{"compound": "C3H5Cl3MnN2", "space_group": "No. 15", "method": "r2SCAN+rVV10", "V/N [Å3/atom]": 13, "expt.": "volume 13.42 Å³/atom (100 K, diffraction)"}
{"compound": "O10Rh3Sr4", "space_group": "No. 139", "method": "r2SCAN", "V/N [Å3/atom]": 13}
{"compound": "Hf4Mn3Ni", "space_group": "No. 10", "method": "r2SCAN", "V/N [Å3/atom]": 17}
{"compound": "AcPPd", "space_group": "No. 187", "method": "r2SCAN", "V/N [Å3/atom]": 23}
{"compound": "AuInPt2", "space_group": "No. 47", "method": "r2SCAN", "V/N [Å3/atom]": 17}
{"compound": "TlPuVO6", "space_group": "C2", "method": "r2SCAN", "V/N [Å3/atom]": 18}
{"compound": "AgC2O6Rb2", "space_group": "No. 12", "method": "r2SCAN", "V/N [Å3/atom]": 16}
{"compound": "Al3CeNi2", "space_group": "No. 191", "method": "r2SCAN", "V/N [Å3/atom]": 16}